DFT results

When ordered Mg0.4Zn0.6Pd in P4/mmm, No. 123 is calculated with r2SCAN, the bulk resistivity at room temperature is 4.9 μΩ·cm.
We ran HSE06 on cesium thorium oxide (Cs2ThO3) in C2/m, No. 12 and found that its calculated band gap Eg is 4.38 eV.
We ran r2SCAN with independent particles and G0W0's gap, where absorption reaches 1 per μm on Ba3Ge2O4Te3 in R3m, No. 160 (remark: 0.52 eV above the gap) and found that its threshold energy hν for an absorption coefficient of 1 per micron is 3.63 eV.
We ran r2SCAN+rVV10 on CsSb5Te8 in C2/m, No. 12 and found that its mean atomic volume is 36.0 Å³/atom.
We ran rev-vdW-DF2 on rubidium calcium bismuth iodide (Rb2CaBiI) in P4/nmm, No. 129 and found that its net spin moment is 0.00 μB/atom.
We ran HSE06 on ordered W0.5Mo0.5Te2 in Pm, No. 6 (nonmagnetic calculation) and found that its calculated Eg (direct) is 1.51 eV and its density is 7.90 g/cm^3.
When CsSbCl6 in R-3, No. 148 is calculated with r2SCAN+rVV10, the formation energy is -1.38 eV atom⁻¹.
When MgAlSbTe in R3m, No. 160 is calculated with r2SCAN, static, by perturbation theory, the static powder d_eff is 28.69 pm/V and the largest zero-frequency second-harmonic coefficient d for co-polarized fields is 45.61 pm/V.
When hafnium selenide (HfSe3) in P21/m, No. 11 is calculated with HSE06 with spin-orbit coupling, the offset of the lowest direct bandgap above the fundamental bandgap (HSE06 hybrid functional with spin–orbit interaction) is 0.42 eV and the Eg(HSE06) − Eg(HSE06+SOC) is 0.15 eV.
We ran r2SCAN+rVV10 on NaAsTe2 in C2 and found that its density is 4.88 g/cm^3, its energy above the convex hull of competing phases is 26 meV atom⁻¹ and its atomisation energy per atom is 2.72 eV atom⁻¹.
When elpasolite Cs2LiYCl6 in Fm-3m, No. 225 is calculated with r2SCAN, the ε∞ is 2.87.
We ran a learned potential, quasi-harmonic to first order, on a structure that the potential relaxed and DFT didn't on lithium yttrium palladium antimonide (Li4Y3Pd4Sb4) in P-43m, No. 215 and found that its average linear thermal expansion coefficient at 300 K (machine-learning potential) is 13.2 10⁻⁶/K, its mean linear thermal expansion coefficient from 300 to 1000 K predicted by a machine-learning potential is 13.9 10⁻⁶/K, its average Grüneisen parameter at 300 K from a machine-learning potential is 1.69, its thermal pressure coefficient at 300 K from a machine-learning potential is 3.37 MPa/K, its MLIP-predicted coefficient of thermal expansion αa at 300 K is 13.2 10⁻⁶/K and its MLIP-predicted axial thermal expansion coefficient αb at 300 K is 13.2 10⁻⁶/K.
When Ba4Sb6Te9S4 in C2/m, No. 12 is calculated with r2SCAN, the density is 5.06 g/cm^3 and the atomisation energy per atom is 3.28 eV atom⁻¹.
We ran r2SCAN with independent particles and HSE06's gap, at long wavelengths on Li2BAsO4 in Cc (gap: HSE06, wavelength: 589, thickness: 500) and found that its index of refraction n(λ → ∞) at the independent-particle level is 1.61 and its IPA birefringence Δn(0) in the static limit is 0.100.
When intermetallic MnIrGa in I-4m2, No. 119 is calculated with r2SCAN, the density is 10.35 g/cm^3, the energy above the convex hull of competing phases is 116 meV atom⁻¹, the atomisation energy per atom is 4.75 eV atom⁻¹ and the Fermi-level density of states is 0.28 per eV per atom.
When barium nitride (Ba3N) in P63/mcm, No. 193 is calculated with LDA, the net spin moment is 0.00 μB/atom.
We ran r2SCAN on intermetallic WGaAl4 in P6322, No. 182 and found that its bulk resistivity at room temperature is 9.4 μΩ·cm.
When Eu3MgSi2O8 in C2/c, No. 15 is calculated with a learned potential, quasi-harmonic to first order, on a structure that the potential relaxed and DFT didn't, the average linear thermal expansion coefficient at 300 K (machine-learning potential) is 11.4 10⁻⁶/K, the mean linear thermal expansion coefficient from 300 to 1000 K predicted by a machine-learning potential is 12.7 10⁻⁶/K, the average Grüneisen parameter at 300 K from a machine-learning potential is 1.59 and the thermal pressure coefficient at 300 K from a machine-learning potential is 3.81 MPa/K.
We ran HSE06 on AgOCN in P21/m and found that its calculated band gap Eg is 4.45 eV.
When HCN in Imm2 is calculated with r2SCAN+D3, the net spin moment is 0.00 μB/atom.
We ran r2SCAN, from the Fermi surface on CrB-type NiB and found that its ⟨ħω_p⟩ is 5.09 eV.
When lithium magnesium hydride (Li2MgH4) in Cmmm, No. 65 is calculated with r2SCAN+rVV10, the formation energy is -0.35 eV atom⁻¹.
We ran AMSET in r2SCAN with spin-orbit coupling on CaAlTeBr3 in P3m1, No. 156 (temperature: 300, carriers: holes, doping: 19) and found that its AMSET-calculated hole mobility μh at 300 K is 30 cm2/V·s and its AMSET-predicted Seebeck coefficient α at nh = 10¹⁹ cm⁻³ and T = 300 K is 264 μV K⁻¹.
We ran r2SCAN on CaMg2Pd2 in I4/mmm and found that its mean atomic volume is 20.9 Å³/atom.
When intermetallic CsRb3Hg3 in P63/m, No. 176 is calculated with r2SCAN, from the optical spectrum, the plasma frequency of the Drude term is 2.03 eV.
When barium cadmium oxide (BaCdO2) in Cmcm, No. 63 is calculated with r2SCAN, the density is 5.78 g/cm^3, the energy above the convex hull of competing phases is 144 meV atom⁻¹ and the atomisation energy per atom is 4.11 eV atom⁻¹.
We ran r2SCAN+rVV10 on anti-Ruddlesden-Popper Sr4P2O in I4/mmm, No. 139 (remark: without LO-TO splitting) and found that its highest-frequency Γ mode without LO–TO splitting is 388 cm⁻¹.
We ran PBE on NaCuAs in P63/mmc and found that its net spin moment is 0.00 μB/atom.
When sodium copper manganese sulfide (NaCuMnS2) in P3m1, No. 156 is calculated with r2SCAN+rVV10, the density is 3.82 g/cm^3, the energy above the convex hull of competing phases is 10 meV atom⁻¹ and the atomisation energy per atom is 3.93 eV atom⁻¹.
When CdGaPS in Pmn21, No. 31 is calculated with HSE06, the formation energy is -0.62 eV atom⁻¹.
When In2TeSeCl2 in Cm, No. 8 is calculated with r2SCAN+rVV10 (remark: without LO-TO splitting), the highest-frequency Γ mode without LO–TO splitting is 299 cm⁻¹.
Experimentally, HgO2 (Pbca) has a volume of 14.62 Å³/atom (diffraction). We ran optB86b-vdW on HgO2 in C2/m and found that its mean atomic volume is 15.6 Å³/atom.